DFT results

## B2 HfRu
r2SCAN results
E_form: -0.86 eV atom⁻¹
observed: formation enthalpy -183.6 kJ/mol, or -0.9514 eV/atom (calorimetry)

## MgTiN2 [Pnma]
HSE06 results
E_form: -1.41 eV atom⁻¹

## Bi2Te3-type In2Te3
optB86b-vdW results
E_form: -0.25 eV atom⁻¹
observed: In2Te3 (F-43m): formation enthalpy -47.4 kcal/mol, or -0.411 eV/atom (298 K, combustion calorimetry)

## YMgCo4 [F-43m]
r2SCAN results
E_form: -0.07 eV atom⁻¹

## Li5Ti10VO20 [I-4]
r2SCAN results
E_form: -2.98 eV atom⁻¹

## PtGaSi [Cmce]
r2SCAN results
E_form: -0.52 eV atom⁻¹

## NaCl-type LaP
r2SCAN results
E_form: -1.82 eV atom⁻¹
observed: formation enthalpy -72.2 kcal/mol, or -1.57 eV/atom (NaCl type)

## Sc4O3N [Pm-3m]
r2SCAN results
E_form: -2.93 eV atom⁻¹